Calculated properties

When LiAg2 (No. 191) is calculated with LDA, the D(E) averaged from about 0.2 eV below to about 0.2 eV above EF is 0.283 states/eV per atom and the mean Fermi velocity ⟨vF⟩ is 11.10 10⁵ m/s.
When alpha-GaHO2 is calculated with MACE-MPA-0 (machine-learned potential), the E_form is -1.73 eV/atom. In the lab, GaHO2 (Pnma) shows a formation enthalpy of -705.1 kJ/mol (powder, from solubility measurements and heat-capacity entropy).
When PdPt5 (P-6m2) is calculated with SevenNet-l3i5 (machine-learned potential), the C44 is 47.49 GPa.
We ran PBE on LuGaAl2O6 (No. 146) (+1.2% biaxial strain in the (10-10) plane) and found that its calculated minimum direct energy gap is 3.728 eV.
We ran GLLB-SC on Ba6SiGeO10 (I-42m) (+1% biaxial strain in the (110) plane) (remark: doubtful) and found that its orientationally averaged effective hole mass (harmonic average) is 1.301 m_e.
We ran PBE on orthorhombic NaTaO3 (No. 62) (remark: without LO-TO splitting) and found that its highest phonon wavenumber at q = 0 (without LO–TO splitting) is 915 1/cm.
We ran PBEsol on TaW2Mo (No. 10) (+2.25% biaxial strain in the (001) plane) and found that its D(E) averaged from about 0.2 eV below to about 0.2 eV above EF is 0.410 states/eV per atom, its mean Fermi velocity ⟨vF⟩ is 7.239 10⁵ m/s, its strain energy is 22.56 meV atom⁻¹ and its average of the two in-plane principal stresses (tension taken as positive) is 9.745 GPa.
When SnSSe (No. 186) is calculated with HSE06+D3(BJ), the calculated band gap is 0.00 eV. Measurements on SnSSe (alloy, P-3m1) find a band gap of 1.59 eV (nanostructure, diffuse reflectance).